DFT results

When TiO2 (phase not stated) is measured, the band gap is 3.0 eV (bulk). Calculations on TiO2 in P3_121 with PBE yield a theoretical VBM–CBM gap of 3.29 eV.
Calculations on TiSiC2 in P63mc (+3% biaxial strain in the (0001) plane, other dimensions held) with mBJ yield a theoretical VBM–CBM gap of 1.35 eV.
In the lab, K3Sb (P63/mmc) shows a band gap of 1.1 eV (α). With GW (G0W0 from PBE), we obtain for hexagonal K3Sb a theoretical VBM–CBM gap of 0.83 eV.
Calculations on Na2AlBC2 in P-6m2 (pressurized to 2 GPa) with SCAN yield a theoretical VBM–CBM gap of 0.00 eV.
With HSE06@PBE, we obtain for BSbO4 in I4_1/amd a theoretical VBM–CBM gap of 3.41 eV.
As measured, unstrained GeTe (R3m) has an optical gap of 0.8 eV (crystalline, approximate absorption edge, probably Burstein-shifted above the true gap). Calculations on α-GeTe ((11-20) in-plane biaxial strain of -1.5%, no out-of-plane cell relaxation) with HSE06@PBE yield a theoretical VBM–CBM gap of 0.40 eV.
In experiments on KTaO3 (Pm-3m), the band gap is 3.5 eV (powder, diffuse reflectance). With HSE06@PBE, we obtain for cubic KTaO3 a theoretical VBM–CBM gap of 3.95 eV.
Measurements on GaN (cubic, F-43m) at ambient pressure find a band gap of 3.3 eV. With HSE06@PBE, we obtain for cubic GaN (pressurized to 1.5 GPa) a theoretical VBM–CBM gap of 2.81 eV.
With GLLB-SC, we obtain for a sheet of PbO (+2.4% uniaxial strain in its plane, at right angles to a shortest lattice vector) a theoretical VBM–CBM gap of 5.04 eV.
Calculations on PtZnSn8 in C222 (with the lattice vectors of NiZnSn8) with PBEsol yield a theoretical VBM–CBM gap of 0.00 eV.
Calculations on SnGe2Si3N8 in Pm (uniaxially strained by +2% along [010]) with HSE06@PBE yield a theoretical VBM–CBM gap of 3.62 eV.
With r2SCAN+D4, we obtain for ordered AlSe0.5S0.5 in P3m1 a theoretical VBM–CBM gap of 1.62 eV.
Experimentally, MgSnO3 (phase not stated) has an optical gap of 3.38 eV (film, direct allowed, spray-deposited from 1:1 Mg:Sn solution, annealed at 500 C, Tauc plot). Calculations on ilmenite-type MgSnO3 in R-3 with HSE06@PBE yield a theoretical VBM–CBM gap of 4.42 eV.
Calculations on ordered Hf0.75Zr0.25O2 in P-4m2 (-2.4% isotropic strain within the (001) plane) with GW (G0W0 from PBE) yield a theoretical VBM–CBM gap of 6.11 eV.
Calculations on Y3Pd4 in R-3 (pressurized to 4 GPa) with LDA yield a theoretical VBM–CBM gap of 0.00 eV.
Experimentally, Al0.5In0.5N (alloy, wurtzite, P63mc) has an optical gap of 2.56 eV (film, sputtered on sapphire, degenerate n-type 10^20-10^21 cm-3, Burstein-Moss shifted). Calculations on InAlN2 in P3m1 with HSE06@PBE yield a theoretical VBM–CBM gap of 1.64 eV.
Calculations on Y2O2Se in I4/mmm with PBEsol yield a theoretical VBM–CBM gap of 2.13 eV.
Calculations on Sr2AlTaO6 in P4/mmm with HSE06@PBE yield a theoretical VBM–CBM gap of 2.96 eV.
With HSE06@PBE, we obtain for AlTaO4 in C2/m (uniaxial strain ∥ [010]: +4.5%, transverse dimensions constant) a theoretical VBM–CBM gap of 5.80 eV.
Calculations on Hf2Si3C4Ge in R3m (+3% isotropic strain within the (0001) plane) with LDA yield a theoretical VBM–CBM gap of 0.00 eV.
Calculations on LiFeS2O8 in C2/m (at 4 GPa) with SCAN yield a theoretical VBM–CBM gap of 1.22 eV.
Experiment gives LiInSe2 (Pna21) a band gap of 2.86 eV. Calculations on LiInSe2 in P-4m2 with PBEsol0 yield a theoretical VBM–CBM gap of 2.58 eV.
Calculations on a sheet of GaS with LAK yield a theoretical VBM–CBM gap of 3.11 eV.
Calculations on Ca3BAsO3 in P6_3/mmc with HSE06@PBE yield a theoretical VBM–CBM gap of 2.92 eV.